Simulation summary

Au₇Mn (I4/mmm), neutral manganese self-interstitial, calculated in a cell of 32 atoms
functional: PBEsol
greatest distance moved by any host atom: 2.412 angstrom

Bi₂Sr₂O₂Te₃ (C2/m), neutral vacant tellurium site (4-fold site), pure-element reservoirs, 27-atom supercell
functional: SevenNet-l3i5 (machine-learned potential)
E_f: 1.33 eV

CaCs₂ICl₃ (Immm)
functional: WC
volume: 39.5 Å³ per atom

Sn₃Bi₂LaO₆Br₃ (Cm)
functional: PBEsol
volume: 19.2 Å³ per atom

Ir₆TaZr (P4/mmm), neutral vacant tantalum site, calculated in a cell of 32 atoms
functional: r²SCAN+SOC
DOS within ~0.4 eV of EF: 0.710 states/eV per atom

Hf5MoN6 (P-62m), (10-10) surface, 9.2 Å film
functional: rev-vdW-DF2
remark: doubtful: it includes the strain energy of another functional's geometry
surface energy per unit area: 2.87 J m-2

molybdenum diphosphide (MoP₂) (Cmc2₁), (100) facet, t_film = 7.8 Å
functional: r²SCAN+rVV10
theoretical energy band gap: 0.00 eV
observed: bulk MoP2 (orthorhombic Cmc21): band gap = 0 eV (metallic, no gap)

Ag₂PdSc₃ (P4/mmm), neutral vacant palladium site, pure-element reservoirs, 24-atom supercell
functional: optB88-vdW
remark: doubtful: it includes the strain energy of another functional's geometry
E_f: 2.54 eV

LaNi6Cu6 (C2/m), Co substituting for Ni (12-fold site), 1 in 12
functional: r2SCAN
substitution energy: 0.36 eV

bismuth fluoride (BiF₃) (Cmcm), (100) facet, t_film = 9.5 Å
functional: PBEsol
theoretical energy band gap: 4.59 eV

AuAgBaF₁₂ (Pmm2)
functional: PET-MAD-S 1.6+D3(BJ) (machine-learned potential)
remark: doubtful: the cell and its end members may not have kept one structure
mixing enthalpy with respect to P4̄m2 BaAu₂F₁₂ and P4̄m2 BaAg₂F₁₂: -6.899 meV atom⁻¹

wadsleyite (Mg2SiO4) (Imma), In substituting for Si, 1 in 4
functional: r2SCAN
total magnetic moment per cell: 1 μB
maximum site-projected spin moment: 0.591 μB

AgNCO (P2₁/m), arsenic replacing oxygen, 1 of 8 replaced
functional: r²SCAN+D4
total magnetic moment per cell: 1 μB
maximum site-projected spin moment: 0.119 μB

MnBaP₂S₈ (P3̄), (101̄0) facet, t_film = 10.0 Å
functional: HSEsol
EA: 5.15 eV

Sc2Pt5Ge (Pbam)
functional: r²SCAN-L
remark: doubtful: it includes the strain energy of another functional's geometry
formation enthalpy: -0.92 eV per atom

CuAg₄ (I4/mmm), zinc replacing silver (next to 8 Ag and 4 Cu), 1 of 20 replaced
functional: MS1
DOS within ~0.4 eV of EF: 0.252 states/eV per atom